Calculations on orthorhombic CuGeO3 (Pmma) with rev-vdW-DF2 yield a V/N of 12.1 Å3/atom. Measurements on it find a volume of 11.98 Å³/atom (diffraction).
Calculations on hexagonal Ta4SnC2As (P-6m2) (+2.4% (0001) biaxial strain) with GGA-PBEsol yield a V/N of 15.0 Å3/atom.